Formula; Space group; Case; Theory; Calculated band gap [eV]; measured
tin monoselenide; -; 2D sheet, +1% equibiaxial in-plane strain; HSE06@PBE; 1.45; -
sodium bismuth sulfide; P-6m2; constrained to the InBiS2 lattice; HSE06; 1.69; NaBiS2 (alloy, Fm-3m): band gap = 1.4 eV (nanostructure, optical absorption)